We ran PET-OMAD-S (machine-learned potential) on tetragonal Cu$_4$Ge (space group I4/m, #87) and found that its V/N is 12.0 Å³ per atom.
We ran r²SCAN on hexagonal AlFe$_3$Nb$_2$ (space group P6$_3$/mmc, #194) and found that its V/N is 13.8 Å³ per atom.
We ran PET-OMat-S (machine-learned potential) on tetragonal ScSiY (space group I4/mmm, #139) and found that its V/N is 22.8 Å³ per atom.
When Sc4IrCuAuIn (space group P2/m) is calculated with r²SCAN, the V/N is 18.8 Å³ per atom.
When Ga5Al2N5AsP (space group Cm) is calculated with GGA-PBEsol, the V/N is 13.5 Å³ per atom.
As measured, B2Ru (Pmmn) has a volume of 8.97 Å³/atom (diffraction). We ran SevenNet-l3i5 (machine-learned potential) on ReB2-type B$_2$Ru (space group P6$_3$/mmc, #194) and found that its V/N is 9.0 Å³ per atom.
When monoclinic Mg$_2$S$_4$SeTeZn$_4$ (space group Cm, #8) is calculated with GGA-PBEsol, the V/N is 22.2 Å³ per atom.
We ran MACE-MPA-0 (machine-learned potential) on monoclinic GeO$_{12}$Si$_3$Zn$_4$ (space group Cm, #8) and found that its V/N is 14.5 Å³ per atom.
We ran r²SCAN on Ni4CuSe8 (space group F-43m) and found that its V/N is 19.1 Å³ per atom.
When orthorhombic CoIrMnPb (space group Imm2, #44) is calculated with GGA-PBEsol, the V/N is 15.0 Å³ per atom.
When hexagonal Mo$_3$Ru$_5$ (space group P$\bar{6}$m2, #187) is calculated with r²SCAN+D3(BJ), the V/N is 14.1 Å³ per atom.
We ran GGA-PBEsol on hexagonal Al$_3$MnSc$_3$Si$_2$ (space group P$\bar{6}$2m, #189) (remark: not the ground state) and found that its V/N is 16.5 Å³ per atom.
We ran DFT-LDA on rhombohedral Ga$_2$SSe (space group R3m, #160) and found that its V/N is 22.1 Å³ per atom.
We ran PET-OMat-S (machine-learned potential) on tetragonal Pd$_5$PtYb$_2$ (space group I4/mmm, #139) and found that its V/N is 17.1 Å³ per atom.
In the lab, Fe (Im-3m) shows a volume of 11.78 Å³/atom (diffraction). When rhombohedral Fe (space group R$\bar{3}$m, #166) is calculated with r²SCAN, the V/N is 9.9 Å³ per atom.
When Pd7Ni5 (space group C2/m) is calculated with MEAM (force field), the V/N is 13.4 Å³ per atom.
We ran MACE-MPA-0 (machine-learned potential) on tetragonal AsLaORu (space group P4/nmm, #129) and found that its V/N is 17.7 Å³ per atom.
We ran r²SCAN on orthorhombic Br$_5$Cs$_2$IK$_4$ (space group Cmmm, #65) and found that its V/N is 43.3 Å³ per atom.
When HgAl4Sb4Te (space group Cm) is calculated with r²SCAN, the V/N is 30.6 Å³ per atom.
We ran MACE-MPA-0 (machine-learned potential) on monoclinic La$_3$Lu$_4$O$_{12}$Y (space group Pm, #6) and found that its V/N is 14.4 Å³ per atom.
When Cd3Zn2Se5 (space group Cm) is calculated with Stillinger-Weber (force field), the V/N is 25.6 Å³ per atom.
When triclinic Al$_2$As$_5$Sc$_4$Se (space group P1, #1) is calculated with SOGGA, the V/N is 19.3 Å³ per atom.
We ran r²SCAN+rVV10 on trigonal Ba$_2$CaFe$_2$O$_9$Ru (space group P$\bar{3}$m1, #164) and found that its V/N is 12.1 Å³ per atom.
We ran r²SCAN+D4 on monoclinic CdS$_2$Se$_2$Zn$_3$ (space group Cm, #8) and found that its V/N is 22.3 Å³ per atom.